formula; symmetry; case; functional; remark; result; experimental value
PbGd2ZrO7; Imma, no. 74; -; r²SCAN; -; volume 14 Å³/atom; -
PrFeB4; I4/mmm, no. 139; -; r²SCAN; -; energy of formation -0.5 eV/atom; -
Ta3Au(13-41); R-3m, no. 166; -; r²SCAN; -; work function 4.2 eV; -
HfTaN3; R3c; -; r²SCAN; -; volume 12 Å³/atom; -
Hf5ZrS8; Cm, no. 8; -; r²SCAN; -; energy of formation -1.7 eV/atom; -
NaGdGe28Te6Se24; P1; -; HSE; -; theoretical band gap 1.0 eV; -
Ca3Fe2Te2O12; I41/acd, no. 142; -; r²SCAN; -; "shear modulus 49 GPa; Young's modulus 125 GPa"; -
La2MoO6; C2/c, no. 15; -; r²SCAN+U; -; theoretical least direct gap 2.85 eV; La2MoO6 (I-42m): band gap 3.65 eV (powder, absorption edge from reflection spectrum)
Cu3Al2W2O12; Pn-3, no. 201; -; r²SCAN+U; -; theoretical band gap 2.0 eV; -
In8As7P; F-43m, no. 216; -; r²SCAN+rVV10; -; "density 5.51 g/cm³; energy above competing phases 2 meV/atom; cohesive energy 3.24 eV/atom"; -
MnRh2ZnSb; I4/mmm, no. 139; -; r²SCAN; -; volume 16 Å³/atom; -
MgGeS2; R-3m, no. 166; -; r²SCAN; -; net moment 0.0 μB/atom; -
beta-CdUO4; -; -; r²SCANh; -; energy of formation -2.7 eV/atom; -
Ba2CeO4; I4/mmm; -; r²SCAN; -; "density 5.97 g/cm³; energy above competing phases 26 meV/atom; cohesive energy 5.99 eV/atom"; -
Au2ScInO4; R-3m, no. 166; -; r²SCAN+rVV10; -; net moment 0.0 μB/atom; -
Mg4ZrN4; P2/c, no. 13; -; r²SCAN; -; volume 13 Å³/atom; -
LiRh4In5; C2/m, no. 12; -; r²SCAN+rVV10; -; "shear modulus 60 GPa; Young's modulus 157 GPa"; -
CaSn4Te5; C2/m, no. 12; -; r²SCAN; -; energy of formation -0.6 eV/atom; -
Zr3Re2Si3C(11-20); P63/mcm, no. 193; -; r²SCAN; -; surface energy 1.9 J/m2; -
Ca2RhNbO6; P21/c, no. 14; oxygen-site nitrogen (N(O)); r²SCAN, against HSE06's band edges; -; "defect's donor level, below the conduction-band bottom 1.63 eV; defect's acceptor level, above the valence-band top 1.19 eV; defect's deepest level, from the nearer band edge 1.19 eV"; -
SmTa26BC26; P-3m1, no. 164; -; r²SCAN; -; volume 11 Å³/atom; -
Zr16AsO31; P1, no. 1; -; r²SCAN; the magnetic order is undecided; "largest atomic moment 0.30 μB; magnetisation 0.02 T; lead of parallel spins over the best other order 0.0 meV per magnetic atom"; -
NaWS3; P-1, no. 2; -; r²SCAN+rVV10; -; theoretical band gap 1.6 eV; -
Pd3As(1 1 0); I-4, no. 82; -; r²SCAN; -; adsorption energy of whole H2 in r2SCAN -0.20 eV; -
GaAl3O6; Cm, no. 8; -; HSE; -; theoretical band gap 5.7 eV; GaAl3O6 (alloy, R-3c): band gap 7.88 eV (film, XPS energy-loss onset)
Ag4(SO4)Te(1 0 0); P213, no. 198; -; r²SCAN; -; ionization energy 6.2 eV; -
NiV3O9; P-1; -; r²SCAN; -; volume 14 Å³/atom; -
ZnSe2O5; Pbcn, no. 60; -; HSE; -; theoretical band gap 4.4 eV; -
CsIr4Ge3; P4/mmm, no. 123; -; r²SCAN; -; "density 10.82 g/cm³; cohesive energy 5.29 eV/atom; states at Fermi level 0.303 per eV per atom"; -
BaMg2Ir2; P4/nmm; -; r²SCAN+rVV10; -; "density 9.18 g/cm³; cohesive energy 4.45 eV/atom; states at Fermi level 0.452 per eV per atom"; -
Hf9N8Te8; R-3m, no. 166; -; r²SCAN; -; "resistivity times mean free path 34.7 10⁻¹⁶ Ω m²; resistivity times mean free path, along the best axis 23.7 10⁻¹⁶ Ω m²; resistivity times mean free path, along the worst axis 432.6 10⁻¹⁶ Ω m²; spin polarisation of the current, negative for the minority spin 0.00 %"; -
CrAs(10-12); P63/mmc, no. 194; -; r²SCAN; -; work function 4.6 eV; -